r2SCAN+D3(BJ) gives orthorhombic Mo3ReS8 [Imm2] (+2% biaxial strain parallel to (010)) a volume of 18.4 Å³ per atom.

HSE06@PBE gives a sheet of MoSe2 an electron affinity of 3.48 eV.

r²SCAN gives Ni2FeSi [Fm-3m] (on the lattice of Ru2FeSi) (remark: without LO-TO splitting) a highest zone-center phonon of 205 cm⁻¹.

r²SCAN predicts that Al2TaBiO8 [P2] (remark: doubtful) has a hole mass (harmonic mean over directions) of 2.174 m_e.

Experimentally, unstrained GeO2 (P42/mnm) has a volume of 9.26 Å³/atom (diffraction). r²SCAN gives rutile GeO2 [P42/mnm] (-3% biaxial strain parallel to (001)) a volume of 9.0 Å³ per atom.

LDA+U predicts that rhombohedral HfVO4 [R-3m] has a density of states within about 0.2 eV of the Fermi level of 0.441 states/eV per atom, a spin polarisation near the Fermi level of 99.72 % and a largest spin moment on one atom of 1.183 μB.

PBEsol gives Ta2Nb2As4SbP3 [Cm] (-1.5% biaxial strain in the (010) plane) a calculated band gap of 0.00 eV.

PBEsol predicts that monoclinic Ge4TiSnO8 [P2/m] (remark: doubtful) has an electron effective mass of 1.23 electron masses.

Measurements on BiPS4 (Ibca) find a volume of 24.13 Å³/atom (diffraction). r²SCAN predicts that orthorhombic BiPS4 [Cmcm] has a volume of 26.3 Å³ per atom.

WC predicts that trigonal Na2PdC2 [P-3m1] has an electron effective mass of 0.22 electron masses.

LDA predicts that GaAlSb2 [Pmn21] has a formation energy of -0.17 eV per atom.

LDA gives trigonal HfNb3S8 [P-3m1] a density of states within about 0.4 eV of the Fermi level of 0.463 states/eV per atom.

r²SCAN predicts that trigonal Ta2NbP3 [P-3m1] has a density of 9.396 g/cm³, a mean distance to the nearest neighbour of 2.517 Å, a lattice constant a of 3.575 Å, a lattice constant c of 8.746 Å and a mean distance from the P site to its 6 nearest neighbours of 2.527 Å.

LDA gives tetragonal ordered Ga0.75Al0.25N [P-4m2] a lowest optical phonon at the zone centre (negative if imaginary) of 152.6 cm⁻¹.

PBEsol gives monoclinic ordered Al0.5Ga0.5B2N3 [Pm] (-1% biaxial strain parallel to (001)) an energy relative to the unstrained cell of 3.344 meV/atom and a mean in-plane stress, positive in tension of -6.904 GPa.

PBE gives cubic LiCrRu2 [Fm-3m] (+1% biaxial strain parallel to (001), zero out-of-plane strain) a mean distance to the nearest neighbour of 2.539 Å, a shortest distance from Cr to its first shell of neighbours of 2.539 Å and a longest distance from Cr to its first shell of neighbours of 2.539 Å.

LDA predicts that Nb2Ti3N5 [Immm] has a density of states within about 0.2 eV of the Fermi level of 0.434 states/eV per atom.

As measured, SrF2 (Fm-3m) has a volume of 16.26 Å³/atom (diffraction). AM05 predicts that fluorite-type SrF2 has a volume of 16.3 Å³ per atom.

PBEsol gives tetragonal VPdGe [P4/nmm] a volume of 14.6 Å³ per atom.

MACE-MPA-0 (machine-learned potential) gives hexagonal ScTaCO [P-6m2] a bulk modulus of 258 GPa.

PBEsol predicts that orthorhombic La2TiO5 [Pnma] (uniaxial ε_[100] = +2.4%, ε⊥ = 0) has a calculated smallest direct gap of 3.532 eV.

EAM (force field) predicts that TiMo2 [Fmmm] (-1% uniaxial strain along [010]) has an energy relative to the unstrained cell of 1.304 meV/atom and a uniaxial stress, positive in tension of -2.577 GPa.

PBE+D3(BJ) predicts that trigonal ordered WSe1.5Te0.5 [P3m1] has a formation energy of -0.42 eV per atom.

PBEsol predicts that orthorhombic HfZr2TaMo2 [Imm2] (-1.5% biaxial strain parallel to (001)) has a lattice constant a of 5.149 Å, a lattice constant b of 5.646 Å, a lattice constant c of 7.738 Å, a density of 10.83 g/cm³, a mean distance to the nearest neighbour of 2.795 Å and a shortest distance from Zr to its first shell of neighbours of 2.718 Å.